DFT results

crystal & symmetry & system & observed & functional & remark & result \\
\hline
Cu1 Mn1 Rb1 S2 & I-4m2, #119 & -3% (001) biaxial strain & - & PBEsol & - & net moment 1.00 μB per atom \\
Au1 Ga1 S1 Se1 & Cm, #8 & - & - & PBEsol+D3(BJ) & - & calculated band gap 0.00 eV \\
Mo1 S1 Te1 & R3m, #160 & - & - & PBE+D3(BJ) & - & density 7.027 g/cm³; mean distance to the nearest neighbour 2.516 Å; lattice constant a 3.324 Å; lattice constant c 18.94 Å; mean distance from the Mo site to its 6 nearest neighbours 2.565 Å \\
C2 Hf3 N2 Zr3 & Pm, #6 & +1.6% (010) biaxial strain & - & LDA & - & lattice constant a 5.708 Å; lattice constant b 3.209 Å; lattice constant c 8.119 Å; density 9.921 g/cm³; mean distance to the nearest neighbour 2.238 Å; shortest distance from N to its first shell of neighbours 2.205 Å \\
As1 Mg2 Te2 & P6$_3$/mmc, #194 & - & - & PBEsol & - & volume 24.7 Å³ per atom \\
Mg2 O6 Si1 Ti1 & R3, #146 & +1.6% (10-10) biaxial strain & - & PBE & - & calculated band gap 3.29 eV \\
spinel nickel chromite & Fd-3m, #227 & -1.5% [001] uniaxial strain & unstrained NiCr2O4 (Fd-3m): volume = 10.24 Å³/atom (302 K, diffraction) & MACE-MPA-0 (machine-learned potential) & - & volume 10.7 Å³ per atom \\
C5 Ge1 Si5 Sn1 & P3, #143 & - & - & LDA & - & calculated band gap 1.74 eV \\
cubic gallium(III) nitride & - & uniaxial [111] strain of +2.25%, laterally clamped & unstrained GaN (zincblende, F-43m): band gap = 3.3 eV (0 K, direct) & HSE06@PBE & - & calculated band gap 2.52 eV \\
O6 S1 Te1 & R-3, #148 & P = 3 GPa & - & PBEsol & - & lattice constant a 4.613 Å; lattice constant c 12.22 Å; density 5.655 g/cm³; mean distance to the nearest neighbour 1.697 Å; shortest distance from S to its first shell of neighbours 1.661 Å; longest distance from S to its first shell of neighbours 1.661 Å \\
As1 Na1 & P4/mmm, #123 & fixed NaSb cell & - & PBEsol & - & density of states within about 0.2 eV of the Fermi level 0.458 states/eV per atom; mean Fermi velocity 8.048 10⁵ m/s \\
ordered CdSe$_{0.5}$S$_{0.5}$ & P-4m2, #115 & -0.75% (001) biaxial strain & - & PBE & - & volume 27.5 Å³ per atom \\
Pb3 Se2 Sn2 Te3 & I4mm, #107 & P = 2 GPa & - & PBE & - & lattice constant a 4.445 Å; lattice constant c 31.42 Å; density 7.487 g/cm³; mean distance to the nearest neighbour 3.062 Å \\
Ge1 Hf1 Nb2 O8 & Pmm2, #25 & - & - & r²SCAN+rVV10 & - & density of states within about 0.4 eV of the Fermi level 0.417 states/eV per atom \\
B2 N3 Sb1 & C2/m, #12 & - & - & LAK & doubtful: it includes the strain energy of another functional's geometry & energy of formation -0.44 eV per atom \\
GaS & - & sheet, +0.8% uniaxial strain along a shortest lattice vector & - & PW91 & - & energy relative to the unstrained cell 0.346 meV/atom; uniaxial stress, positive in tension 0.569 N/m \\